Computed values

At the rev-vdW-DF2 level, BN (P-6m2) (uniaxial strain ε = +1.5% along [11-20]) shows a volume of 8.9 Å³/atom. Experiment gives unstrained BN (F-43m) a volume of 5.91 Å³/atom (diffraction).
According to PET-MAD-S 1.6 (machine-learned potential), TaWC2 (tantalum tungsten carbide) (R-3m) ((10-10) plane strained biaxially by -4.5%) has a volume of 10.2 Å³/atom.
According to DFT-r2SCAN, alpha-cristobalite GeO2 (P4_12_12) has a volume of 14.7 Å³/atom. In the lab, GeO2 (P42/mnm) shows a volume of 9.20 Å³/atom (diffraction).
At the PET-OMat-S (machine-learned potential) level, Sr2RhO4 (strontium rhodium oxide) (I4/mmm) (at a pressure of 15 GPa) shows a volume of 12.7 Å³/atom.
According to PBE+D3(BJ), MgSnAs2 (magnesium tin arsenide) (R3m) has a volume of 27.4 Å³/atom.
At the MACE-MPA-0 (machine-learned potential) level, LiNbO3 (lithium niobium oxide) (Amm2) shows a volume of 13.1 Å³/atom. Experiment gives LiNbO3 (R3c) a volume of 10.63 Å³/atom (293 K, diffraction).
At the MACE-MPA-0+D3(BJ) (machine-learned potential) level, Ca2Nb2O7 (calcium niobium oxide) (Fd-3m) ((110) plane strained biaxially by +1%) shows a volume of 13.5 Å³/atom. In experiments on unstrained Ca2Nb2O7 (Fd-3m), the volume is 12.56 Å³/atom (diffraction).
At the PET-MAD-S 1.6 (machine-learned potential) level, body-centered cubic K shows a volume of 75.4 Å³/atom. When it is measured, the volume is 71.77 Å³/atom (66 K, diffraction).
According to SevenNet-l3i5 (machine-learned potential), FeWN2 (iron tungsten nitride) (P-6m2) has a volume of 10.0 Å³/atom.
At the DFT-PBE level, intermetallic GaAl (R-3m) shows a volume of 17.4 Å³/atom.
According to r2SCAN+D3(BJ), Sn3S4Se2 (Cm) ((001) plane strained biaxially by -1.5%) has a volume of 23.6 Å³/atom.
At the PET-OMat-S (machine-learned potential) level, Fe3CoPt4 (C2/m) (+1% uniaxial strain along [001]) shows a volume of 13.9 Å³/atom.